Compound & Space group & System & Theory & Remark & Result & measured \\
\hline
tetragonal ordered Hf0.5Zr0.5N & No. 123 & - & SCAN & - & average DOS within approximately ±0.2 eV of the Fermi level 0.302 states/eV per atom; average vF 10.44 10⁵ m/s & - \\
B1 hafnium(IV) carbide & - & (001) plane strained biaxially by -0.8% & LDA & - & average DOS within approximately ±0.2 eV of the Fermi level 0.147 states/eV per atom & - \\
trigonal ordered In0.25Ga0.75Sb & No. 156 & (0001) plane strained biaxially by -3% & PBEsol+D3(BJ) & - & mean atomic volume 27.7 Å^3/atom & - \\
monoclinic HfSn3O8 (hafnium tin oxide) & No. 8 & at the lattice parameters of HfTi3O8 & PBE+U & - & calculated minimum direct energy gap 2.756 eV & - \\
monoclinic RuSb4 (ruthenium antimonide) & No. 14 & - & r²SCAN & - & mean atomic volume 25.4 Å^3/atom & - \\
tetragonal ordered Sc0.5Al0.5N & No. 141 & - & SCAN & doubtful: it includes the strain energy of another functional's geometry & relative energy vs. the R-3m polymorph 43.87 meV per atom & - \\
trigonal ordered SnS1.25Se0.75 & No. 156 & (0001) plane strained biaxially by +2% & LDA & - & calculated minimum direct energy gap 0.609 eV & unstrained SnS1.25Se0.75 (alloy, P-3m1): optical gap = 1.71 eV (300 K, piezoreflectance) \\
β-quartz silicon(IV) oxide & - & (11-20) plane strained biaxially by +1% & r²SCAN & - & mean atomic volume 13.8 Å^3/atom & unstrained SiO2 (P6222): volume = 13.23 Å³/atom (diffraction) \\